Ti4AsPS4 (P2/m) by rVV10 => enthalpy of formation -1.2 eV/atom
Pb3MgSe2Te2 (R3m) by PET-MAD-S 1.6 (machine-learned potential) => polycrystalline shear modulus in the Voigt-Reuss-Hill approximation 20.64 GPa, E_VRH 53.41 GPa, elastic stiffness c11 67.69 GPa, elastic stiffness c12 30.05 GPa, elastic stiffness c13 32.73 GPa, elastic stiffness c33 61.98 GPa
SnGe5 (Cm) by PBEsol => N(E) within ~0.4 eV of E_F 0.086 states/eV per atom
corundum-type indium sulphide, +1.5% shear deformation between [0001] and [1-100] by evGW0@r2SCAN => theoretical VBM–CBM gap 1.5 eV [measured: unstrained In2S3 (I41/amd): band gap = 2.1 eV]
MgZn2C3N6 (C2/m) by r²SCAN => reciprocal of the direction-averaged inverse hole effective mass 0.860 mₑ, maximum phonon frequency at Γ (simulation cell) 2097 cm-1, excess enthalpy over a mechanical mixture of R-3m MgCN2 and R-3m ZnCN2 0.882 meV/atom
Zn5STe4 (I-4) by PBEsol => bulk modulus B_0 55 GPa
MgLi2TiSe4 (I-4) by PBEsol => enthalpy of formation -1.1 eV/atom
SrLu2S2H4 (I4/mmm), uniaxial strain ∥ [100]: +1% by r²SCAN => minimum optical phonon frequency ω_min at the Γ point (imaginary modes negative) 69.74 cm-1
Hf3WSe5Te3 (P3m1) by rev-vdW-DF2 => N(E) within ~0.4 eV of E_F 0.311 states/eV per atom
Cs2AgAuTe2 (P-6m2), uniaxial strain ∥ [0001]: +0.5% by LDA => cell volume per atom 34 Å³/atom
Al6N2P3As (P3m1) by r2SCAN+SOC => enthalpy of formation -0.7 eV/atom
calcium metagermanate (CaGeO3) (Pm-3m), cell parameters taken from CaSiO3 by r2SCAN50 => theoretical lowest direct bandgap 10.57 eV
Ga5P3As2 (Cm), at 1 GPa by r²SCAN => minimum optical phonon frequency ω_min at the Γ point (imaginary modes negative) 76.63 cm-1
YBO2Se (Cmc21) by HSE06 => unit-cell edge length a 5.632 Å, unit cell dimension b 16.59 Å, cell parameter along the c axis 4.170 Å, ρ 3.592 g/cm³, average distance from each atom to its closest neighbor 1.825 Å, average distance from Se to its 5 nearest neighbors 2.960 Å [measured: a = 5.662, b = 16.586 Å (on the paper's own axes)]
Pb3CdS2Se2 (R3m), +1.2% shear deformation between [11-20] and [1-100] by HSE06 => average distance from each atom to its closest neighbor 2.919 Å, min. Pb–1NN distance 2.947 Å, longest Pb–neighbour distance in the first coordination sphere 3.066 Å
NbCuAl (P63/mmc) by HSE06 => N(E) within ~0.2 eV of E_F 0.325 states/eV per atom
TaTi2C2N (P3m1) by RPA@r2SCAN => enthalpy of formation -1.1 eV/atom
TiMoAuAl (Pmmm) by PBEsol => cell volume per atom 15 Å³/atom
Al4GaN5 (Immm) by r²SCAN => theoretical VBM–CBM gap 3.8 eV
HfTaWMo (Pm) by HSE06 (remark: doubtful: it includes the strain energy of another functional's geometry) => enthalpy of formation 0.1 eV/atom
OsPdSb (F-43m) by PET-OMat-S (machine-learned potential) (remark: without LO-TO splitting) => top zone-centre optical mode 209 cm-1
ScGeSbTe4 (R3m) by r2SCAN+rVV10 => cell volume per atom 30 Å³/atom
TiNbRu (I4mm) by PET-MAD-S 1.6 (machine-learned potential) => elastic stiffness c44 95.50 GPa, Poisson's ratio ν_H in the Hill approximation 0.280, aggregate compressional wave velocity V_P 5.776 km s⁻¹, polycrystalline transverse sound velocity 3.192 km s⁻¹, Debye temperature from elastic wave velocities 420.4 K
Cd2HgZn2S5 (R3m) by Stillinger-Weber (force field) => polycrystalline shear modulus in the Voigt-Reuss-Hill approximation 34.74 GPa, E_VRH 90.76 GPa, elastic stiffness c11 131.5 GPa, elastic stiffness c12 53.67 GPa, elastic stiffness c13 50.26 GPa, elastic stiffness c33 131.0 GPa